Simulation summary

In experiments on Al1 N1 (F-43m), the smallest direct gap is 5.93 eV (film, spectroscopic ellipsometry). Al1 N1 (P4₂/mnm, no. 136) (at 12 GPa) was studied in HSE06 hybrid DFT, where its theoretical smallest direct gap equals 5.609 eV.
Ba1 Cd1 O2 (P3₁21, no. 152) was studied in HISS, where its theoretical smallest direct gap equals 3.676 eV.
Au4 Fr4 S1 Se3 (Imm2, no. 44) was studied in DD-RSH-CAM+SOC, where its theoretical smallest direct gap equals 3.424 eV.
Au1 Ca1 F5 (P1̄, no. 2) was studied in B3LYP (remark: doubtful: it relaxed to a cell whose proportions differ from the given one's by over 8%), where its theoretical smallest direct gap equals 4.758 eV.
Within mBJ, Nb1 O6 Sc1 Sr2 (R3̄, no. 148) is found to have a theoretical smallest direct gap of 4.074 eV.
Within GLLB-SC, Cd1 Hg1 S1 Se3 Zn2 (Cm, no. 8) (-0.75% biaxial strain in the (001) plane) is found to have a theoretical smallest direct gap of 1.030 eV.
Br1 F3 N4 Th4 (I4mm, no. 107) was studied in ωB97X, where its theoretical smallest direct gap equals 8.815 eV.
Ca1 Ge1 Li2 S2 Se2 (Fmm2, no. 42) was studied in DFT (PBEsol), where its theoretical smallest direct gap equals 1.445 eV.
Within MN12-SX, HfZrS2Se2 (Cm) (+3% uniaxial strain along [010], other dimensions held) is found to have a theoretical smallest direct gap of 1.710 eV.
Cd2 Mg2 S1 Se3 (P3m1, no. 156) (+2% biaxial strain in the (11-20) plane) was studied in DFT-LDA, where its theoretical smallest direct gap equals 0.882 eV.
Within HSE06 hybrid DFT, K1 Li1 Mg1 Se2 (I4̄m2, no. 119) is found to have a theoretical smallest direct gap of 3.631 eV.
Within DFT (PBEsol), Ca2SSe (R-3m) (+0.75% biaxial strain in the (0001) plane) is found to have a theoretical smallest direct gap of 2.819 eV.
Within HSE06+D3(BJ), SnHf2S2Se4 (C2) is found to have a theoretical smallest direct gap of 0.990 eV and a hole effective mass (harmonic mean over directions) of 0.443 mₑ.
Within DD-r²SCANH, Hf1 La1 Na1 O4 (P4/nmm, no. 129) is found to have a theoretical smallest direct gap of 6.187 eV.
Sc2WN4 (Fddd) was studied in evGW@r²SCAN, where its theoretical smallest direct gap equals 1.896 eV.
Within DD-RSH-CAM, Al2 As3 Ga2 Sb1 (Pmm2, no. 25) (+1.5% biaxial strain in the (001) plane, other dimensions held) is found to have a theoretical smallest direct gap of 1.282 eV.
Within HSE12s, Ca4SeTe3 (Cmmm) (-1.5% uniaxial strain along [010]) is found to have a theoretical smallest direct gap of 2.299 eV.
Within r²SCAN+rVV10, Br3 I1 Nb2 O2 (P1, no. 1) (+2% uniaxial strain along [010]) is found to have a theoretical smallest direct gap of 1.154 eV.
Within HSE06 hybrid DFT, PbCd3Se3Te (Pmm2) (-1.5% biaxial strain in the (010) plane) is found to have a theoretical smallest direct gap of 2.248 eV.
Cd3HgZn2Te6 (P3m1) (at 1.5 GPa) was studied in HISS+SOC, where its theoretical smallest direct gap equals 1.204 eV.
Cs3SO4Cl (P-43m) was studied in DD-RSH-CAM, where its theoretical smallest direct gap equals 8.452 eV.
Experiment gives Cu2ZnSiTe4 (I-42m) a band gap of 1.47 eV (tetragonal). Within HSE06 hybrid DFT, stannite Cu2ZnSiTe4 (I-42m) is found to have a theoretical smallest direct gap of 1.171 eV.
Within r2SCAN meta-GGA, Cd1 F6 Si1 (R3̄, no. 148) is found to have a theoretical smallest direct gap of 6.215 eV.
When In0.25Ga0.75As (alloy, F-43m) is measured, the band gap is 1.18 eV (film, strained on GaAs, optical measurement). Within HSE06 hybrid DFT, As4 Ga3 In1 (R3m, no. 160) is found to have a theoretical smallest direct gap of 0.738 eV.
Within vdW-DF3-opt1, Sn2SeTe (Pmmn) (on the lattice of Pb2SeTe) (remark: doubtful: the gap is so narrow that the bands may be crossed or inverted) is found to have a theoretical smallest direct gap of 0.139 eV.
Sr4SnTe5 (I4/mmm) was studied in WC, where its theoretical smallest direct gap equals 0.857 eV.
GaTaO4 (Cmmm) (+3% uniaxial strain along [100]) was studied in QSGW, where its theoretical smallest direct gap equals 4.545 eV.
Ba3SrTa2O9 (P-3m1) (+2% biaxial strain in the (0001) plane, other dimensions held) was studied in HSE06 hybrid DFT, where its theoretical smallest direct gap equals 4.866 eV.
Within HSE06 hybrid DFT, InAl3Sb2As2 (P3m1) is found to have a theoretical smallest direct gap of 0.417 eV.
wurtzite SiGe (+2.4% biaxial strain in the (0001) plane) was studied in M08-HX (remark: doubtful), where its theoretical smallest direct gap equals 2.971 eV.
Measurements on unstrained AgAlS2 (I-42d) find a band gap of 3.19 eV (single crystal, 300 K, thermoreflectance). AgAlS2 (P3m1) (-0.75% biaxial strain in the (11-20) plane) was studied in DD-RSH-CAM, where its theoretical smallest direct gap equals 3.297 eV.
Experiment gives Ga2 Se4 Zn1 (defective stannite, I-42m) a band gap of 2.44 eV (single crystal, 0 K, temperature-dependent optical absorption). Ga2 Se4 Zn1 (P4̄2m, no. 111) was studied in evGW0@r²SCAN, where its theoretical smallest direct gap equals 2.521 eV.